With r²SCAN+rVV10, we obtain for CrBiBr6 (C2, monoclinic) a lattice constant a of 6.800 Å, a lattice constant b of 11.82 Å, a lattice constant c of 6.588 Å, a density of 4.940 g/cm³, a mean distance to the nearest neighbour of 2.564 Å and a β of the conventional cell of 109.9 °. Calculations on Nb7C2N5 (Immm) (-1% biaxial strain in the (010) plane) with r²SCAN yield a lattice constant a of 3.092 Å, a lattice constant b of 4.420 Å, a lattice constant c of 22.00 Å, a density of 8.221 g/cm³, a mean distance to the nearest neighbour of 2.184 Å and a shortest distance from N to its first shell of neighbours of 2.182 Å. Calculations on C14H10N4O4 (P-1, triclinic) with r²SCAN+D3(BJ) yield a lattice constant a of 3.638 Å, a lattice constant b of 7.565 Å, a lattice constant c of 12.14 Å, a density of 1.529 g/cm³ and a mean distance to the nearest neighbour of 1.139 Å. Experimentally, it has a = 3.684, b = 7.582, c = 12.451 Å (single crystal, 298 K, single-crystal X-ray diffraction, on the paper's own axes). With r²SCAN+D3(BJ), we obtain for TaPd3TeSe7 (Pm, monoclinic) a lattice constant a of 5.570 Å, a lattice constant b of 3.646 Å, a lattice constant c of 12.88 Å, a density of 7.508 g/cm³, a mean distance to the nearest neighbour of 2.517 Å and a β of the conventional cell of 93.74 °. Calculations on Hg2CdMgSe4 (Pmm2, orthorhombic) with r²SCAN yield a lattice constant a of 4.341 Å, a lattice constant b of 8.671 Å, a lattice constant c of 6.068 Å, a density of 6.206 g/cm³ and a mean distance to the nearest neighbour of 2.621 Å. With HSE06, we obtain for Ge3Sn2SeTe4 (Imm2) a lattice constant a of 4.214 Å, a lattice constant b of 6.104 Å, a lattice constant c of 22.31 Å, a density of 6.047 g/cm³, a mean distance to the nearest neighbour of 2.831 Å and a shortest distance from Te to its first shell of neighbours of 2.784 Å. Calculations on BiGd4SbS4 (P4/mmm, tetragonal) with PBEsol yield a lattice constant a of 4.392 Å, a lattice constant c of 13.68 Å, a density of 6.845 g/cm³ and a mean distance to the nearest neighbour of 2.851 Å. Calculations on Al2TiLa3O9 (P-3m1, trigonal) (ε_biax = -3% in the (11-20) plane) with r²SCAN yield a lattice constant a of 5.344 Å, a lattice constant c of 6.448 Å, a density of 6.716 g/cm³, a mean distance to the nearest neighbour of 2.017 Å, a shortest distance from Al to its first shell of neighbours of 1.823 Å and a longest distance from Al to its first shell of neighbours of 1.898 Å. Calculations on NbTaLa2O8 (C2, monoclinic) (ε_biax = -0.75% in the (100) plane) with PBEsol yield a lattice constant a of 7.184 Å, a lattice constant b of 11.29 Å, a lattice constant c of 5.090 Å, a density of 7.030 g/cm³, a mean distance to the nearest neighbour of 1.976 Å and a shortest distance from O to its first shell of neighbours of 1.853 Å. With r²SCAN, we obtain for PdCo3Te8 (C2/m, monoclinic) (-1.6% axial strain in the [010] direction) a lattice constant a of 11.19 Å, a lattice constant b of 7.559 Å, a lattice constant c of 8.630 Å, a density of 7.621 g/cm³, a mean distance to the nearest neighbour of 2.552 Å and a shortest distance from Co to its first shell of neighbours of 2.530 Å. Calculations on Ga3Se2S (P3m1, trigonal) (ε_biax = -0.75% in the (0001) plane) with HSE06+D3 yield a lattice constant a of 3.675 Å, a lattice constant c of 24.39 Å, a density of 4.647 g/cm³, a mean distance to the nearest neighbour of 2.407 Å, a shortest distance from Ga to its first shell of neighbours of 2.355 Å and a longest distance from Ga to its first shell of neighbours of 2.457 Å. With r²SCAN, we obtain for Cu5Au (Pmmn, orthorhombic) (-1.5% axial strain in the [001] direction) a lattice constant a of 3.665 Å, a lattice constant b of 7.892 Å, a lattice constant c of 5.185 Å, a density of 11.40 g/cm³, a mean distance to the nearest neighbour of 2.528 Å and a shortest distance from Au to its first shell of neighbours of 2.578 Å.